Simulation summary

Mg2CdO3 [Cmcm] by PET-OMat-S (machine-learned potential) => cell volume per atom 11.2 A^3/atom
Cu1 Ru1 Ti2 [Fm-3m] by HSE06 => cell volume per atom 14.3 A^3/atom
germanium(IV) sulfide [I-42d], at a pressure of 6 GPa by BEEF-vdW => cell volume per atom 20.6 A^3/atom; vs lab value: GeS2 (I-42d) at ambient pressure: volume 22.88 Å³/atom (diffraction)
ScTaO4 [C2/c], -3.6% biaxial strain in the (001) plane by PET-OMat-S+D3(BJ) (machine-learned potential) => cell volume per atom 10.7 A^3/atom